{"compound": "Sc2TaNbO8", "space_group": "I-4, No. 82", "system": "-3% biaxial strain in the (001) plane, other dimensions held", "method": "r2SCAN", "remark": "doubtful", "E_strain [meV per atom]": 33.22}
{"compound": "Zr2CTl", "space_group": "P6_3/mmc, No. 194", "method": "SevenNet-0 (machine-learned potential)", "B0 [GPa]": 103}
{"compound": "BiAlO3", "space_group": "R-3c", "method": "vdW-DF-cx", "ΔHf [eV/atom]": -2.25}
{"compound": "NbRu", "space_group": "R-3m, No. 166", "method": "PET-MAD-S 1.6 (machine-learned potential)", "remark": "doubtful: it relaxed to a cell whose proportions differ from the given one's by over 8%", "average volume per atom [Å³ per atom]": 16.1, "expt.": "NbRu (P4/mmm): volume = 15.21 Å³/atom (diffraction)"}
{"compound": "stishovite (silica)", "system": "+3% uniaxial strain along [110]", "method": "PBE", "calculated band gap Eg [eV]": 5.00, "expt.": "unstrained SiO2 (P42/mnm): optical gap = 8.75 eV (single crystal, 290 K, optical absorption threshold)"}
{"compound": "gallium antimonide", "method": "r2SCAN+D3(BJ)", "average volume per atom [Å³ per atom]": 28.4}
{"compound": "TiTaRuNi", "space_group": "F-43m, No. 216", "system": "at 2 GPa", "method": "PBE", "cell parameter a [angstrom]": 6.170, "ρ_calc [g/cc]": 10.99, "average distance from each atom to its closest neighbor [angstrom]": 2.672, "average Ni-site bond length (8 nearest neighbors) [angstrom]": 2.672}
{"compound": "TlAu3S2", "space_group": "C2/m, No. 12", "method": "r2SCAN", "hole conductivity effective mass (directional harmonic mean) [m_e]": 0.747}
{"compound": "TiVSi2", "space_group": "Pmmm, No. 47", "method": "PBEsol", "cell parameter a [angstrom]": 3.403, "unit-cell edge length b [angstrom]": 3.755, "unit cell dimension c [angstrom]": 4.178, "ρ_calc [g/cc]": 4.820, "average distance from each atom to its closest neighbor [angstrom]": 2.534}
{"compound": "Al2SbI", "space_group": "P-6m2", "system": "on the lattice of Ga2SbI", "method": "rev-vdW-DF2", "average distance from each atom to its closest neighbor [angstrom]": 2.835, "mean first-shell distance ⟨R⟩ for the Al site [angstrom]": 2.812}
{"compound": "ordered GeS0.5Se0.5", "system": "nanosheet, +2% biaxial strain in its plane", "method": "PBE", "average distance from each atom to its closest neighbor [angstrom]": 2.470, "distance between the outermost atomic planes [angstrom]": 2.612, "smallest first-neighbour distance of selenium [angstrom]": 2.545, "first-shell Se bond distance (max.) [angstrom]": 2.643}
{"compound": "A-type lutetia", "space_group": "P-3m1, No. 164", "method": "r2SCAN", "Voigt–Reuss–Hill shear modulus [GPa]": 49.39, "VRH Young's modulus [GPa]": 134.8, "stiffness matrix element C11 [GPa]": 280.5, "stiffness matrix element C12 [GPa]": 160.4, "stiffness matrix element C13 [GPa]": 111.9, "expt.": "Lu2O3 (Ia-3): Young's modulus = 178 GPa (ceramic); Lu2O3 (Mn2O3 type, Ia-3): shear modulus = 69.31 GPa (polycrystal, 293 K, 96% dense, resonance)"}
{"compound": "cubic SZO", "method": "PBE", "average electron effective mass [m_e]": 0.51}
{"compound": "Sc2GaAlO6", "space_group": "P-6m2, No. 187", "system": "at 8 GPa", "method": "PBE", "average electron effective mass [m_e]": 0.60}
{"compound": "half-Heusler HfNiSi", "system": "+0.75% uniaxial strain along [001]", "method": "optB86b-vdW", "remark": "without LO-TO splitting", "ω_max(Γ) [1/cm]": 306}
{"compound": "Cd2GeSiO6", "space_group": "R3, No. 146", "method": "PBEsol", "remark": "doubtful", "hole conductivity effective mass (directional harmonic mean) [m_e]": 2.268}
{"compound": "cubic titanium hydride", "system": "at 9 GPa", "method": "PBE", "remark": "without LO-TO splitting", "ω_max(Γ) [1/cm]": 1361}
{"compound": "L11 CuPt", "space_group": "R-3m, No. 166", "method": "PBE", "average volume per atom [Å³ per atom]": 14.0}
{"compound": "ordered CdS0.5Se0.5", "space_group": "P-4m2, No. 115", "system": "+3% biaxial strain in the (110) plane, other dimensions held", "method": "PBE", "E_strain [meV per atom]": 13.83, "avg. in-plane stress (+ = tension) [GPa]": 2.744}
{"compound": "Hf2ZrVO8", "space_group": "Cmmm, No. 65", "system": "-1.2% biaxial strain in the (001) plane", "method": "vdW-DF", "average volume per atom [Å³ per atom]": 12.3}
{"compound": "TaNbO5", "space_group": "Pmc2_1, No. 26", "system": "+2.4% biaxial strain in the (010) plane, other dimensions held", "method": "HSE06@PBE", "calculated lowest direct bandgap [eV]": 4.509}
{"compound": "ordered Ga0.25Al0.75N", "space_group": "Pm, No. 6", "system": "+2.25% biaxial strain in the (001) plane", "method": "GW (G₀W₀@PBE)", "calculated lowest direct bandgap [eV]": 4.585, "expt.": "Ga0.25Al0.75N (alloy, wurtzite, P63mc): band gap = 5.25 eV (film, 300 K, deep-UV photoluminescence)"}
{"compound": "Mg2CdHg2Te5", "space_group": "I-4m2, No. 119", "system": "+3% biaxial strain in the (110) plane, other dimensions held", "method": "PET-MAD-S 1.6 (machine-learned potential)", "E_strain [meV per atom]": 14.47, "avg. in-plane stress (+ = tension) [GPa]": 2.098}
{"compound": "ordered Ga0.5Al0.5N", "space_group": "P3m1, No. 156", "method": "PET-OMAD-S (machine-learned potential)", "average volume per atom [Å³ per atom]": 10.9}